Computed values

crystal & symmetry & system & experiment & method & remark & result \\
\hline
alpha-TiAu & - & - & TiAu (Pm-3m): volume = 17.23 Å³/atom (diffraction) & BLYP & - & mean atomic volume 18.1 A^3/atom \\
B1 LiCl & - & - & shear modulus = 20.04 GPa (rock salt, 300 K, Hill average of measured single-crystal constants, ultrasonic pulse), Young's modulus = 47.97 GPa (NaCl structure, polycrystal, 298 K, Voigt-Reuss-Hill average of single-crystal constants, from single-crystal elastic constants), Poisson's ratio = 0.245 (298 K), C11 = 49.27 GPa (single crystal, 295 K), C12 = 22.6 GPa (rock salt, single crystal) & MS2 & - & rigidity modulus μ of the isotropic aggregate 24.4 GPa; polycrystalline Young's modulus E 60.1 GPa; ν (polycrystalline) 0.232; elastic stiffness c11 63.2 GPa; elastic stiffness c12 24.5 GPa; elastic stiffness c13 24.5 GPa \\
magnetite (Fe3O4) & Fd-3m & - & saturation moment per atom = 0.586 μB (inverse spinel, low temperature) & DFT (r2SCAN) & - & magnetization M 0.57 μB per atom \\
KBO$_2$ & R-3c & - & formation enthalpy = -981.6 kJ/mol, or -2.543 eV/atom (298.15 K) & BLYP & - & E$_f$ -2.43 eV/atom \\
ErBiW2O9 & Pnma & on the r2SCAN structure & - & DD-RSH-CAM & 4f levels left out & computed smallest valence-to-conduction band separation at the same k-point 5.32 eV \\
layered LiCoO2 & R-3m, #166 & using the r2SCAN+U-optimized structure & - & LC-ωPBE & - & computed energy band gap 9.62 eV \\
tetragonal Mn$_2$B & I4/mcm & - & formation enthalpy = -91.6 kJ/mol (tetragonal, 298 K) & r²SCAN+D3 & - & E$_f$ -0.31 eV/atom \\
wurtzite BeO & - & - & longitudinal speed of sound = 12.391 km/s (wurtzite, 298 K, Hill average from single-crystal constants, ultrasonic pulse), transverse speed of sound = 7.3 km/s, Debye temperature = 1173 K (approximate) & rVV10 & - & longitudinal wave velocity v$_l$ 11.9 km/s; speed of sound (shear) 7.28 km/s; T$_{Debye}$ 1245 K \\
HgCr2Se4 & Fd-3m & - & - & SCAN & - & mean atomic volume 22.4 A^3/atom \\
PbTaSe$_2$ & P-6m2 & - & - & r²SCAN0 & - & E$_f$ -0.83 eV/atom \\
tetragonal CsPb2Br5 & I4/mcm & - & - & rVV10 & - & computed smallest valence-to-conduction band separation at the same k-point 3.09 eV \\
Ti$_5$Ge$_3$ & P6$_3$/mcm & - & a = 7.552, c = 5.234 Å (Mn5Si3 type (D8_8), X-ray diffraction) & hybrid DFT (HSE06) & - & a-axis lattice constant 7.516 Å; length of lattice vector c 5.176 Å \\
UN & Fm-3m & - & cohesive energy = 1286 kJ/mol (heats of formation) & r²SCAN+rVV10 & - & cohesive energy per atom 6.95 eV/atom \\
L12 Zr$_3$Al & - & - & a = 4.372 Å (Cu3Au type) & DFT (LDA) & - & a-axis lattice constant 4.290 Å \\
epsilon-CoSi & - & - & - & OFR2 & - & spin moment per Co atom 0.00 μB \\
A15 V$_3$Ir & - & - & volume = 13.70 Å³/atom (diffraction) & r²SCAN+D3 & - & mean atomic volume 13.2 A^3/atom \\
chalcopyrite MgSiP$_2$ & I-42d & - & - & r²SCAN-L & - & E$_f$ -0.49 eV/atom \\
TiCl$_4$ & P2$_1$/c & - & - & HSEsol & - & a-axis lattice constant 10.170 Å; unit cell dimension b 6.803 Å; length of lattice vector c 10.196 Å; angle between the a and c axes 102.21 deg \\
BaSi$_2$O$_5$ & Pnma & - & - & hybrid DFT (HSE06) & - & computed smallest valence-to-conduction band separation at the same k-point 6.75 eV \\
SrAuSi$_3$ & I4mm & - & - & rVV10 & - & mean atomic volume 20.2 A^3/atom \\
KAsSe$_2$ & Cc & - & KAsSe2 (P1): volume = 30.79 Å³/atom (diffraction) & DFT (LDA) & - & mean atomic volume 27.9 A^3/atom \\
HoN & Fm-3m & - & a = 4.874 Å (NaCl type) & r²SCAN0 & - & a-axis lattice constant 4.839 Å \\
Li$_2$B$_4$O$_7$ & I4$_1$cd & - & a = 9.477, c = 10.286 Å (tetragonal) & SCAN & - & a-axis lattice constant 9.425 Å; length of lattice vector c 10.401 Å \\
Cs$_2$HgSn$_3$Se$_8$ & P2$_1$2$_1$2$_1$ & - & band gap = 1.96 eV (orthorhombic) & r²SCAN+rVV10, corrected for spin-orbit coupling & - & computed energy band gap 1.33 eV \\